Simulation summary

r2SCAN gives Ru₂BaAs₂ (space group P4/nmm) a volume of 20 Å³/atom.
r2SCAN gives lead dioxide (space group P1̄) a volume of 15 Å³/atom. In the lab, PbO2 (P42/mnm) shows a volume of 13.87 Å³/atom (diffraction).
r2SCAN+rVV10 predicts that Ga₃Hf₆Na₂N₄ (space group P3m1) has a volume of 16 Å³/atom.
r2SCAN gives Hf2Zr2TiC3N2 (space group P-6m2) a volume of 12 Å³/atom.
HSEsol predicts that potassium tetrasilicate wadeite has a volume of 12 Å³/atom. When it is measured, the volume is 12.00 Å³/atom (diffraction).
r2SCAN+U+rVV10 predicts that Na2Cu(SO4)2 (space group P-1) has a volume of 13 Å³/atom.
r2SCAN+D4 gives laitakarite (Bi₄Se₂S) a volume of 30 Å³/atom.
r2SCAN predicts that Sn₃Ru₂La₃ (space group C2/m) has a volume of 26 Å³/atom.
r2SCAN predicts that Ti2MnRu3Si2 (space group P-4m2) has a volume of 13 Å³/atom.
r2SCAN predicts that HfCo₂Si (space group P6₃/mmc) has a volume of 13 Å³/atom.
r2SCAN predicts that Cu₂SrTe₂ (space group Pnma) has a volume of 25 Å³/atom.
r2SCAN gives CuTiSi (space group P4/nmm) a volume of 14 Å³/atom.